Calculated properties

Ag2SiP2 in I-42d by HSE06 → calculated lowest direct bandgap 0.70 eV, calculated E_g^SOC 0.70 eV, calculated density 5.52 g cm⁻³, energy relative to competing phases -33 meV atom⁻¹
CuCdGaS3 in C222_1 by r²SCAN → calculated lowest direct bandgap 0.96 eV
Mn3Ge5Br16 in Cm by HSE06 → calculated lowest direct bandgap 3.75 eV, calculated E_g^SOC 3.58 eV
LaSc3Se6 in P2_1/m by HSE06 → calculated lowest direct bandgap 1.04 eV, calculated density 5.14 g cm⁻³, energy relative to competing phases 34 meV atom⁻¹
CsErCdTe3 in Cmcm by HSE06+D3 (remark: 4f levels left out) → calculated lowest direct bandgap 2.18 eV, calculated E_g^SOC 1.81 eV
LiCuSe2 in P21/c by HSE06 → calculated lowest direct bandgap 1.55 eV, calculated E_g^SOC 1.30 eV
RbBaP in P4/nmm by HSE06 → calculated lowest direct bandgap 1.37 eV, calculated density 3.35 g cm⁻³, energy relative to competing phases 57 meV atom⁻¹
chalcopyrite AgGaTe2 by HSE06 → calculated lowest direct bandgap 1.19 eV, calculated E_g^SOC 0.97 eV, calculated density 5.82 g cm⁻³, energy relative to competing phases -61 meV atom⁻¹ [experiment: band gap = 1.15 eV, band gap = 1.32 eV (chalcopyrite, 298 K, direct), density = 6.05 g/cm³ (chalcopyrite, X-ray)]
CdAl4P4Se in R3m by HSE06 → calculated lowest direct bandgap 3.13 eV
Ag2CdSiTe2S2 in C2 by HSE06 → calculated lowest direct bandgap 1.64 eV
chalcopyrite CuGaS2 in I-42d by HSE06+D3 → calculated lowest direct bandgap 2.34 eV, calculated E_g^SOC 2.33 eV, calculated density 4.50 g cm⁻³, energy relative to competing phases -100 meV atom⁻¹ [experiment: band gap = 2.5 eV (10 K, free-exciton photoluminescence), band gap = 2.4 eV (chalcopyrite, direct), density = 4.35 g/cm³ (gallite, calculated from X-ray cell)]
In5As3Se3 in Pmm2 by HSE06 → calculated lowest direct bandgap 0.85 eV, calculated E_g^SOC 0.82 eV
Pb2(PO4)I in P2_1/c by HSE06 → calculated lowest direct bandgap 3.83 eV, calculated E_g^SOC 3.21 eV
CaLaFeWO6 in P1 by r2SCAN+U → calculated lowest direct bandgap 1.44 eV, calculated E_g^SOC 1.38 eV
Ba3In2O5ClF in I4mm by HSE06 → calculated lowest direct bandgap 4.00 eV, calculated E_g^SOC 2.82 eV
CuAlP2S6 in C2 by HSE06 → calculated lowest direct bandgap 2.79 eV
AgSbSe in Pnma by HSE06 → calculated lowest direct bandgap 0.63 eV, calculated E_g^SOC 0.48 eV
Y3ScO6 in R-3 by HSE06 → calculated lowest direct bandgap 6.22 eV, calculated E_g^SOC 6.20 eV
Li2C2 in Immm by HSE06 → calculated lowest direct bandgap 4.73 eV
beta-Li3PO4 by HSE06 → calculated lowest direct bandgap 8.13 eV [experiment: Li3PO4 (Pnma): optical gap = 8.16 eV (single crystal, 293 K, optical absorption edge at K = 100 cm-1)]
CdC4N2H14Cl4 in P21/c by HSE06 → calculated lowest direct bandgap 4.85 eV, calculated E_g^SOC 4.84 eV
In2Se5 in Cc by HSE06 → calculated lowest direct bandgap 1.97 eV, calculated E_g^SOC 1.88 eV
Rb2C2O4 in Pbam by HSE06 → calculated lowest direct bandgap 4.69 eV
K3Eu(PO4)2 in P2_1/m by r²SCAN → calculated lowest direct bandgap 0.46 eV
Bi3Ge6MoO18 in P3 by HSE06 → calculated lowest direct bandgap 3.23 eV
Ag2GeS3 in Cmc2_1 by HSE06 → calculated lowest direct bandgap 1.83 eV, calculated E_g^SOC 1.63 eV [experiment: smallest direct gap = 2.13 eV (powder, UV-vis diffuse reflectance), optical gap = 2.04 eV (extrapolated as for an indirect gap, at an unstated temperature, by diffuse reflectance, on a polycrystalline sample)]
Ba2VN3 in Cmce by HSE06 → calculated lowest direct bandgap 2.40 eV, calculated E_g^SOC 2.40 eV
SrAl2O4 in Cmcm by HSE06 → calculated lowest direct bandgap 5.48 eV, calculated E_g^SOC 5.48 eV [experiment: SrAl2O4 (P21): optical gap = 6.5 eV (onset of fundamental absorption in VUV spectra), band gap = 6.5 eV]
Ba2Sc2O5 in Ima2 by HSE06 → calculated lowest direct bandgap 4.20 eV, calculated E_g^SOC 4.19 eV
BiSiTe3 in P-31m by HSE06+D3 → calculated lowest direct bandgap 1.06 eV, calculated E_g^SOC 0.07 eV, calculated density 6.64 g cm⁻³, energy relative to competing phases -37 meV atom⁻¹ [experiment: BiSiTe3 (R-3): band gap = 0.25 eV (infrared absorption edge)]
M-NdTaO4 by HSE06 (remark: 4f levels left out) → calculated lowest direct bandgap 5.88 eV
Ca2AlO3Br in P4/nmm by HSE06 → calculated lowest direct bandgap 6.24 eV